Computed values

Compound & Space group & System & Method & Result & observed \\
\hline
AsNa & P2_12_12_1, orthorhombic & - & PBEsol & lattice parameter a 5.912 Å; lattice constant b 6.177 Å; c 10.46 Å; calculated density 3.406 g/cm^3; ⟨dNN⟩ 2.703 Å; minimum distance from Na to any other atom 2.927 Å & - \\
LaO8Ta2Y & P2, monoclinic & +1% axial strain in the [010] direction & PBE & lattice parameter a 5.231 Å; lattice constant b 5.727 Å; c 5.413 Å; calculated density 7.396 g/cm^3; ⟨dNN⟩ 2.005 Å; minimum first-shell coordination distance d_min of La 2.397 Å & - \\
Ge2PdRu & P2_1, monoclinic & +2.4% (001) biaxial strain & PBE & lattice parameter a 5.009 Å; lattice constant b 5.062 Å; c 4.862 Å; calculated density 9.504 g/cm^3; ⟨dNN⟩ 2.497 Å; minimum first-shell coordination distance d_min of Pd 2.521 Å & - \\
Br3Cs2I3Sn & Fmm2, orthorhombic & - & PBE & lattice parameter a 11.61 Å; lattice constant b 11.71 Å; c 11.77 Å; calculated density 4.170 g/cm^3; ⟨dNN⟩ 3.067 Å; minimum first-shell coordination distance d_min of Br 2.666 Å & - \\
Al2C2TaZr3 & P3m1, trigonal & - & r²SCAN & lattice parameter a 3.251 Å; c 14.41 Å; calculated density 6.707 g/cm^3; ⟨dNN⟩ 2.433 Å; minimum first-shell coordination distance d_min of C 2.205 Å; first-shell C bond distance (max.) 2.301 Å & - \\
S7SeSn2Ti2 & - & two-dimensional crystal, uniaxial strain εxx = +3.2%, x ∥ shortest lattice vector & PBEsol & lattice parameter a 6.468 Å; lattice constant b 6.899 Å; ⟨dNN⟩ 2.463 Å; vertical height h between the lowest and highest atoms 3.013 Å; minimum first-shell coordination distance d_min of Ti 2.366 Å; first-shell Ti bond distance (max.) 2.634 Å & - \\
Hf2O8SiW & Pm, monoclinic & - & r²SCAN & lattice parameter a 4.684 Å; lattice constant b 2.991 Å; c 9.392 Å; calculated density 8.794 g/cm^3; ⟨dNN⟩ 1.922 Å; β angle of the conventional unit cell 90.09 ° & - \\
Li3LaBi2 & P-3m1 & -2% biaxial strain in the (0001) plane & PBEsol & lattice parameter a 4.593 Å; c 7.539 Å; calculated density 6.965 g/cm^3; ⟨dNN⟩ 2.863 Å; minimum first-shell coordination distance d_min of La 3.285 Å; first-shell La bond distance (max.) 3.784 Å & unstrained Li3LaBi2 (P-3m1): a = 4.701, c = 7.543 Å (200 K, diffraction) \\
MnNiO4Si & Pnma, orthorhombic & - & PBE+U & lattice parameter a 10.32 Å; lattice constant b 6.133 Å; c 4.922 Å & - \\
CGeSiSn & Pmm2, orthorhombic & pressure: 5 GPa & PBEsol & lattice parameter a 3.102 Å; lattice constant b 4.000 Å; c 5.493 Å; calculated density 5.638 g/cm^3; ⟨dNN⟩ 2.077 Å; minimum first-shell coordination distance d_min of C 1.858 Å & - \\
zinc-blende ZnS & F-43m & -2% biaxial strain in the (111) plane & PBE & lattice parameter a 5.396 Å; calculated density 4.123 g/cm^3; ⟨dNN⟩ 2.332 Å; minimum first-shell coordination distance d_min of S 2.332 Å; first-shell S bond distance (max.) 2.350 Å; lattice strain perpendicular to the (111) planes 1.245 % & unstrained ZnS (zincblende, F-43m): a = 5.406 Å; unstrained ZnS (β, F-43m): density 4.09 g/cm³ (300 K) \\
Sn2PbSi5 & Cmm2 & -1% biaxial strain in the (001) plane & r²SCAN & lattice parameter a 8.164 Å; lattice constant b 8.281 Å; c 5.981 Å; calculated density 4.805 g/cm^3; ⟨dNN⟩ 2.479 Å; minimum first-shell coordination distance d_min of Pb 2.609 Å & - \\
Al4AsP3 & I-42m, tetragonal & +0.5% (001) biaxial strain & PBEsol & lattice parameter a 5.550 Å; c 10.98 Å; calculated density 2.707 g/cm^3; ⟨dNN⟩ 2.383 Å; minimum first-shell coordination distance d_min of P 2.371 Å; first-shell P bond distance (max.) 2.381 Å & - \\
BaCuO5RuY & P4mm, tetragonal & +1.6% (001) biaxial strain & PBEsol & lattice parameter a 3.963 Å; c 7.341 Å; calculated density 6.780 g/cm^3; ⟨dNN⟩ 2.114 Å; minimum first-shell coordination distance d_min of Y 2.355 Å; first-shell Y bond distance (max.) 2.493 Å & - \\
CoWP & Pnma & +1% uniaxial strain along [010] & r²SCAN & lattice parameter a 5.731 Å; lattice constant b 3.766 Å; c 6.676 Å; calculated density 12.62 g/cm^3; ⟨dNN⟩ 2.226 Å; minimum first-shell coordination distance d_min of Co 2.162 Å & - \\
LaNaO6Zr2 & Pmm2, orthorhombic & pressure: 9 GPa & PBE & lattice parameter a 4.038 Å; lattice constant b 8.207 Å; c 4.075 Å; calculated density 5.414 g/cm^3; ⟨dNN⟩ 2.123 Å; minimum first-shell coordination distance d_min of La 2.516 Å & - \\
cubic PbTiO3 & Pm-3m & at 7.5 GPa & PBE & lattice parameter a 3.916 Å; calculated density 8.378 g/cm^3; ⟨dNN⟩ 2.120 Å; minimum first-shell coordination distance d_min of Pb 2.769 Å; first-shell Pb bond distance (max.) 2.769 Å; volume change -3.906 % & PbTiO3 (P4mm) at ambient pressure: density 7.9 g/cm³ (single crystal); PbTiO3 (cubic perovskite, Pm-3m) at ambient pressure: a = 3.961 Å \\
Mo2S6W & P3m1, trigonal & - & PBE+D3(BJ) & lattice parameter a 3.154 Å; c 18.01 Å; calculated density 6.081 g/cm^3; ⟨dNN⟩ 2.402 Å; minimum first-shell coordination distance d_min of W 2.406 Å; first-shell W bond distance (max.) 2.407 Å & - \\
Ag3Ni3Sn2 & Pm, monoclinic & +0.8% axial strain in the [100] direction & PBEsol & lattice parameter a 5.266 Å; lattice constant b 4.322 Å; c 5.434 Å; calculated density 9.914 g/cm^3; ⟨dNN⟩ 2.586 Å; minimum first-shell coordination distance d_min of Ni 2.501 Å & - \\
hafnium titanate & C2/m, monoclinic & -1.5% axial strain in the [010] direction & PBEsol & lattice parameter a 10.90 Å; lattice constant b 3.859 Å; c 7.703 Å; calculated density 6.361 g/cm^3; ⟨dNN⟩ 1.947 Å; minimum first-shell coordination distance d_min of Ti 1.887 Å & unstrained HfTiO4 (Pbcn): density 7.21 g/cm³ \\
AlInSb2 & R3m, rhombohedral & - & PBEsol & lattice parameter a 4.484 Å; c 21.97 Å; calculated density 5.018 g/cm^3; ⟨dNN⟩ 2.707 Å; minimum first-shell coordination distance d_min of In 2.783 Å; first-shell In bond distance (max.) 2.820 Å & - \\
AlInSe3 & R-3c, rhombohedral & pressure: 6 GPa & PBE & lattice parameter a 6.654 Å; c 16.88 Å; calculated density 5.831 g/cm^3; ⟨dNN⟩ 2.513 Å; minimum first-shell coordination distance d_min of Al 2.502 Å; first-shell Al bond distance (max.) 2.502 Å & - \\
DyFeLi12 & Fm-3c, cubic & - & PBE & lattice parameter a 12.95 Å & - \\
CO2V2 & - & two-dimensional crystal & PBEsol & lattice parameter a 3.066 Å; ⟨dNN⟩ 1.810 Å; vertical height h between the lowest and highest atoms 4.185 Å & - \\